| crystal | symmetry | measured | method | C$_{33}$ [GPa] | C$_{44}$ [GPa] | C$_{66}$ [GPa] |
|---|---|---|---|---|---|---|
| rock-salt ClRb | - | C44 = 4.753 GPa (NaCl type, single crystal, 298 K) | DFT (PBEsol) | 38.8 | 5.1 | 5.1 |
| uraninite (O$_2$U) | - | C44 = 64.1 GPa (fluorite, single crystal) | revTPSS | 367 | 74.0 | 74.0 |
| chalcopyrite ZnSnP2 | I-42d | - | r²SCAN+D4 | 117 | 57.9 | 57.6 |
| Y-123 (Ba$_2$Cu$_3$O$_7$Y) | - | - | r²SCAN+D3 | 177 | 60.2 | 99.8 |
| bixbyite In$_2$O$_3$ | Ia$\bar{3}$ | - | BEEF-vdW | 215 | 54.9 | 54.9 |
| B$_6$Y | Pm$\bar{3}$m | - | HSEsol | 496 | 33.9 | 33.9 |
| Al$_2$Mg$_3$O$_{12}$Si$_3$ | Ia$\bar{3}$d | C44 = 91.6 GPa (garnet, Brillouin scattering) | LAK | 300 | 89.3 | 89.3 |
| NaO$_3$Os | Pnma | - | r²SCAN+D4 | 271 | 73.1 | 79.9 |
| perovskite SmScO3 | - | - | r²SCAN0 | 315 | 94.1 | 115 |
| AsCeRh | Pnma | - | r²SCAN+rVV10 | 219 | 32.1 | 41.6 |
| L12 Rh$_3$Zr | - | - | vdW-DF-cx | 352 | 159 | 159 |
| CuCrO2 | R-3m | C33 = 470 GPa (experimental value quoted from Aktas et al.) | PBE+U | 428 | 31.0 | 80.1 |